Simulation summary

DFT (r2SCAN) run on AgScF4 (space group Cmmm, No. 65) finished: volume = 15.5 Å³ per atom
DFT (r2SCAN) run on Y2IrP (space group Amm2, No. 38) finished: volume = 21.0 Å³ per atom
DFT (r2SCAN) run on ZrMn2Si2 (space group I4/mmm, No. 139) finished: volume = 14.5 Å³ per atom
r²SCAN+U+rVV10 run on KPbCo2Cl8 (space group R-3, No. 148) finished: volume = 26.4 Å³ per atom
DFT (r2SCAN) run on TiNi5Sb (space group P4/mmm, No. 123) finished: volume = 13.2 Å³ per atom
r²SCAN+rVV10 run on C6H16GeI2P2 (space group P-1, No. 2) finished: volume = 12.2 Å³ per atom; vs experiment: volume = 12.36 Å³/atom (120 K, diffraction)
r²SCAN+rVV10 run on RbKAl2Cl8 (space group R-3, No. 148) finished: volume = 28.7 Å³ per atom
r²SCAN+U run on calcium copper arsenate hydroxide (space group P212121, No. 19) finished: volume = 11.0 Å³ per atom; vs experiment: volume = 10.99 Å³/atom (293 K, diffraction)
DFT (r2SCAN) run on LaNi4Si (space group Cmmm) finished: volume = 14.1 Å³ per atom
DFT (r2SCAN) run on BaSr2F8 (space group Cm, No. 8) finished: volume = 16.0 Å³ per atom
DFT (r2SCAN) run on Ba3Cr2H12 (space group P-3m1, No. 164) finished: volume = 13.9 Å³ per atom
r²SCAN+U run on NaUO2F2 (space group P21/c, No. 14) finished: volume = 15.1 Å³ per atom
r²SCAN+rVV10 run on K3SmU2S6 (space group C2/m, No. 12) finished: volume = 26.9 Å³ per atom
r²SCAN+rVV10 run on YTe2 (space group C2/m, No. 12) finished: volume = 29.9 Å³ per atom
r²SCAN+U run on Ba2CoPaO6 (space group Fm-3m, No. 225) finished: volume = 14.0 Å³ per atom
DFT (r2SCAN) run on V2Ni9Si (space group P4/mmm, No. 123) finished: volume = 10.8 Å³ per atom
DFT (r2SCAN) run on Sc12C5N (space group C2/m, No. 12) finished: volume = 17.5 Å³ per atom
DFT (r2SCAN) run on Sc12InAl3 (space group P4/mmm, No. 123) finished: volume = 22.2 Å³ per atom
DFT (r2SCAN) run on Tl4Mo5O17 (space group P-1) finished: volume = 16.4 Å³ per atom; vs experiment: volume = 16.20 Å³/atom (diffraction)
DFT (r2SCAN) run on cobalt(III) selenide (space group P-31c, No. 163) finished: volume = 17.3 Å³ per atom
DFT (r2SCAN) run on CsRbCd2F6 (space group P4/mmm, No. 123) finished: volume = 17.6 Å³ per atom
r²SCAN+rVV10 run on Tl3Tm2ScTe6 (space group C2/m) finished: volume = 32.5 Å³ per atom
DFT (r2SCAN) run on Cu4SBr3 (space group Pmn21, No. 31) finished: volume = 21.4 Å³ per atom
DFT (r2SCAN) run on Ca2Pd4Bi3 (space group Cmce, No. 64) finished: volume = 22.6 Å³ per atom
r²SCAN+rVV10 run on Na5At4Cl (space group I4/mmm, No. 139) finished: volume = 33.4 Å³ per atom
DFT (r2SCAN) run on Sr2AlVO6 (space group Fm-3m) finished: volume = 10.9 Å³ per atom
r²SCAN+rVV10 run on BaLaCuS3 (space group Pnma, No. 62) finished: volume = 26.0 Å³ per atom
DFT (r2SCAN) run on TmZn5 (space group P63/mmc) finished: volume = 16.3 Å³ per atom
r²SCAN+rVV10 run on Rb2PdWS4 (space group Fddd, No. 70) finished: volume = 27.1 Å³ per atom
DFT (r2SCAN) run on η-W3Fe3C finished: volume = 12.5 Å³ per atom
r²SCAN+rVV10 run on Ba2CdBr6 (space group P21/c, No. 14) finished: volume = 32.7 Å³ per atom
DFT (r2SCAN) run on Y4In5S13 (space group Pbam, No. 55) finished: volume = 22.3 Å³ per atom